Calculations on rock-salt ZrN in Fm-3m (+2.25% shear strain between [001] and [110]) with MACE-MPA-0 (machine-learned potential) yield a lowest zone-center optical phonon frequency (negative if imaginary) of 411.1 cm^-1.

Experiment gives Au (Fm-3m) a band gap of 0 eV (a metal, no gap). Calculations on Au in Fm-3m with HISS yield a calculated band gap of 0.00 eV.

With DFT-LDA, we obtain for monoclinic Cd<sub>3</sub>MgSeTe<sub>2</sub>S in #6 a polycrystalline transverse sound velocity of 1.710 km/s and a Debye temperature (elastic) of 187.3 K.

With PET-MAD-S 1.6 (machine-learned potential), we obtain for tetragonal CuNa<sub>5</sub>O<sub>2</sub>Te in #123 an atomic volume of 20.2 Å3/atom.

Calculations on cubic La<sub>3</sub>MgO in #221 with GGA-PBEsol (remark: without LO-TO splitting) yield a maximum zone-center phonon frequency (no LO-TO splitting) of 342 cm^-1.

With HSE, we obtain for tetragonal AlScN<sub>2</sub> in #123 an atomic volume of 10.0 Å3/atom.

Calculations on tetragonal Si<sub>3</sub>Ge<sub>2</sub>Sn in #119 (uniaxial [001] strain of -1.2%) with PET-MAD-S 1.6 (machine-learned potential) yield an elastic strain energy of 0.802 meV atom⁻¹ and a longitudinal stress in uniaxial tension (+) or compression (−) of -0.940 GPa.

With r²SCAN, we obtain for hexagonal Co<sub>5</sub>Nb in #189 (remark: doubtful) a lowest zone-center optical phonon frequency (negative if imaginary) of 131.0 cm^-1.

With GGA-PBEsol, we obtain for rhombohedral CdMgO<sub>2</sub> in #160 (at 2 GPa) (remark: without LO-TO splitting) a maximum zone-center phonon frequency (no LO-TO splitting) of 573 cm^-1.

Calculations on monoclinic NiCuGe<sub>3</sub>O<sub>8</sub> in #8 ((100) biaxial strain, ε<sub>∥</sub> = -2.25%, ε<sub>⊥</sub> = 0) with evGW0@r2SCAN (remark: doubtful) yield a calculated band gap of 4.49 eV.

With r²SCAN, we obtain for PMCA SnZnCu<sub>2</sub>S<sub>4</sub> ((001) biaxial strain, ε = -3.6%) an ε<sub>zz</sub> (z normal to the (001) plane) of 4.431 %.

Experiment gives Ta2Zn3O8 (C2/c) a band gap of 4.5 eV (powder, UV-Vis diffuse reflectance). With AK13, we obtain for orthorhombic Ta<sub>2</sub>Zn<sub>3</sub>O<sub>8</sub> in #64 a calculated band gap of 5.00 eV.

Calculations on Sn3SSe2Te3 in P3m1 with r2SCAN+rVV10 (remark: doubtful: it relaxed to a cell whose proportions differ from the given one's by over 8%) yield a single-crystal elastic constant C33 of 26.88 GPa, a single-crystal elastic constant C44 of 8.29 GPa and a VRH Poisson's ratio of 0.294.

Calculations on cubic GaAlLu<sub>6</sub>N<sub>2</sub> in #225 with GGA-PBEsol yield a bulk modulus K of 107 GPa.

Calculations on BaSrCa2I8 in Immm with optB88-vdW yield an E<sub>form</sub> of -2.08 eV atom⁻¹.

Calculations on GaAuBi2 in R3m (at 1.5 GPa) with r²SCAN yield an atomic volume of 31.1 Å3/atom.